First-principles data

r2SCAN+D3 run on rhombohedral TiF3 finished: μ_spin(Ti) = 0.72 μ_B
HSE06 run on hexagonal Ti5Si3 finished: cell parameter a = 7.416 Å, length of lattice vector c = 5.104 Å; vs experiment: a = 7.448, c = 5.114 Å (hexagonal)
vdW-DF2 run on dimorphite (As4S3) finished: bulk modulus K = 9 GPa; vs experiment: bulk modulus 17 GPa (dimorphite, static compression)
BEEF-vdW run on double perovskite Cs2NaFeCl6 in Fm-3m finished: mean atomic volume = 29.9 Å³/atom; vs experiment: volume 27.64 Å³/atom (300 K, diffraction)
PBE0 run on ThOSe in P4/nmm finished: calculated E_g = 2.21 eV; vs experiment: band gap 1.65 eV (single crystal, single-crystal optical absorption)
revPBE+D3 run on W5B21 in P63/m finished: formation energy per atom = -0.27 eV atom⁻¹
evGW0 run on CsSc(SeO3)2 in Pnma, geometry: r2SCAN finished: calculated minimum direct band gap = 7.64 eV; vs experiment: optical gap 5.2 eV (298 K, UV-vis diffuse reflectance)
vdW-DF3-opt2 run on brownmillerite Ca2Fe2O5 finished: modulus of elasticity in shear (isotropic) = 49.8 GPa, Young's modulus of a randomly oriented polycrystal = 132 GPa, isotropic transverse contraction ratio = 0.328, elastic constant C11 = 185 GPa, elastic constant C12 = 94.4 GPa, elastic constant C13 = 91.4 GPa